Computed values

Q: What does PBE+D3 give for monoclinic Ge4N4OS [Cm, monoclinic] (-1% uniaxial strain along [010])?
A: The harmonic average of the effective mass of holes over crystal directions is 2.100 m₀.

Task: estimate the mBJ result for m-hafnium oxide (+2% biaxial strain in the (001) plane).
Answer: theoretical band-gap energy 5.51 eV
Experiment gives unstrained HfO2 (monoclinic, P21/c) a band gap of 5.7 eV.

Task: estimate the PBE result for trigonal HfSiC2 [P3m1, trigonal].
Answer: unit cell dimension a 3.332 Å, lattice constant c 11.04 Å, density 7.214 g/cm^3, mean nearest-neighbour distance 1.984 Å, shortest C–neighbor distance in the first coordination shell 1.859 Å and maximum first-shell bond length around carbon 2.235 Å

Q: What does PBE give for a two-dimensional structure of SnO (tin monoxide) (on the lattice of CdO)?
A: The valence band maximum below the vacuum level is 5.29 eV.

Q: What does GLLB-SC give for cubic silicon nitride?
A: The electron effective mass is 0.41 m₀.
When Si3N4 (amorphous) is measured, the electron mass is 0.5 m_e (film, approximate value).

Q: What does SCAN give for cubic perovskite HgCsCl3?
A: The polycrystalline shear modulus in the Voigt-Reuss-Hill approximation is 12.34 GPa, the aggregate Young's modulus Y (VRH) is 33.15 GPa, the C11 is 54.37 GPa, the C12 is 25.61 GPa, the C44 is 11.15 GPa and the polycrystalline Poisson's ratio ν (Hill average) is 0.343.

Task: estimate the PBEsol result for a two-dimensional structure of SbTaC2 (remark: doubtful).
Answer: valence band maximum below the vacuum level 6.17 eV

Q: What does SevenNet-l3i5 (machine-learned potential) give for monoclinic Mn2OS [P21/m, monoclinic] (-1.6% biaxial strain in the (100) plane) (remark: doubtful: it relaxed to a cell whose proportions differ from the given one's by over 8%)?
A: The strain energy Es is 4.816 meV atom⁻¹ and the ⟨σ∥⟩ (tension positive) is -3.083 GPa.

Task: estimate the r²SCAN result for monoclinic CuAl2 [C2/m, monoclinic].
Answer: theoretical band-gap energy 0.00 eV
In experiments on CuAl2 (CuAl2 type, I4/mcm), the band gap is 0 eV (a metal, no gap).

Q: What does HSEsol give for trigonal Zr2TiO6 [P-3m1, trigonal] (on the lattice of HfZr2O6)?
A: The theoretical band-gap energy is 3.27 eV.

Task: estimate the PBEsol result for trigonal La2ScYO6 [P-3m1, trigonal].
Answer: electron effective mass 0.51 m₀

Task: estimate the PBE+D3(BJ) result for B5NP4 [Cm] (-1% uniaxial strain along [010]).
Answer: theoretical band-gap energy 0.79 eV

Q: What does PBEsol give for MnCoPt6 [R-3m]?
A: The density is 18.32 g/cm^3, the mean nearest-neighbour distance is 2.643 Å, the unit cell dimension a is 4.354 Å, the lattice constant c is 21.28 Å and the Pt-site bond length averaged over the 8 nearest neighbours is 2.664 Å.

Q: What does r²SCAN give for Si3Ge2Sn [P3m1] (+1% biaxial strain in the (0001) plane)?
A: The relative change in the (0001) interplanar spacing is -0.377 %.

Q: What does GFN1-xTB (tight binding) give for CuPt-ordered InGaP2 [R3m] (+3% biaxial strain in the (0001) plane, other dimensions held) (remark: without LO-TO splitting)?
A: The top zone-centre optical mode is 316 cm⁻¹.
As measured, unstrained InGaP2 (alloy, F-43m) has a highest zone-centre phonon of 372 cm⁻¹ (infrared transmission).

Task: estimate the LDA result for Sr2CoVO6 [P4/mmm].
Answer: net magnetization 0.18 μ_B/atom

Task: estimate the PBE+D3(BJ) result for tetragonal BiCaS2F [P4/nmm, tetragonal] (on the lattice of SrBiS2F).
Answer: mean nearest-neighbour distance 2.543 Å and Ca-site bond length averaged over the 4 nearest neighbours 2.403 Å

Task: estimate the r²SCAN result for RuIr3O8 [C2/m] (+1.5% shear strain between [001] and [100]).
Answer: theoretical band-gap energy 0.00 eV

Task: estimate the r²SCAN result for orthorhombic NbTaO5 [Pmc21, orthorhombic].
Answer: maximum first-shell bond length around oxygen 1.923 Å

Task: estimate the r²SCAN result for orthorhombic nickel monosilicide [Pnma, orthorhombic].
Answer: density of electronic states g(E) within roughly 0.2 eV on either side of the Fermi level 0.264 states/eV per atom and melting point 1275 K
As measured, it has a melting point of 992 °C (MnP type).

Task: estimate the PBE result for cubic strontium hafnate [Pm-3m, cubic] (+1.6% uniaxial strain along [110]) (remark: without LO-TO splitting).
Answer: top zone-centre optical mode 569 cm⁻¹

Task: estimate the PBE result for Ti2CrN3 [Immm].
Answer: net magnetization 0.33 μ_B/atom

Task: estimate the PBEsol result for a two-dimensional structure of AsSbSe2Te.
Answer: theoretical direct gap Eg,dir 0.675 eV

Q: What does PBEsol give for cubic CoAl [Pm-3m, cubic] (on the lattice of TiCo)?
A: The density of electronic states g(E) within roughly 0.2 eV on either side of the Fermi level is 0.521 states/eV per atom, the mean Fermi speed is 2.585 10⁵ m/s, the C12 is 72.77 GPa, the C44 is 102.7 GPa and the largest on-site spin moment is 0.000 μB.

Task: estimate the PET-OMat-S (machine-learned potential) result for rhombohedral BAlAsSb [R3m, rhombohedral].
Answer: formation energy per atom 0.03 eV per atom

Q: What does r²SCAN give for cubic AlCuCs2Br6 [Fm-3m, cubic]?
A: The C11 is -201.6 GPa, the C12 is 146.4 GPa and the C44 is 19.49 GPa.

Task: estimate the r²SCAN result for hexagonal Ru3Ta3Ge2Si [P-6, hexagonal].
Answer: density of states at the Fermi level 0.666 states/eV per atom

Q: What does PET-MAD-S 1.6 (machine-learned potential) give for tetragonal Rb2Cs2Cl3Br [P4mm, tetragonal] (-0.8% biaxial strain in the (100) plane)?
A: The strain energy Es is 0.496 meV atom⁻¹ and the ⟨σ∥⟩ (tension positive) is -0.304 GPa.

Task: estimate the PBEsol result for trigonal Al2SrSi2 [P-3m1, trigonal] (-1% uniaxial strain along [0001]).
Answer: mean transverse normal strain 0.180 %

Task: estimate the PET-OMat-S (machine-learned potential) result for tetragonal ordered Sc0.5In0.5N [P4/mmm, tetragonal].
Answer: mean atomic volume 12.3 Å^3/atom

Task: estimate the rSCAN result for CsCl-type AlPd (+1% biaxial strain in the (110) plane, other dimensions held).
Answer: density of electronic states g(E) within roughly 0.2 eV on either side of the Fermi level 0.307 states/eV per atom and mean Fermi speed 10.93 10⁵ m/s

Task: estimate the PBE result for rhombohedral ordered Zr0.5Ti0.5N [R-3m, rhombohedral].
Answer: density of electronic states g(E) within roughly 0.2 eV on either side of the Fermi level 0.409 states/eV per atom, mean Fermi speed 6.477 10⁵ m/s and relative energy E_rel (reference: C2/m structure) -4.63 meV atom⁻¹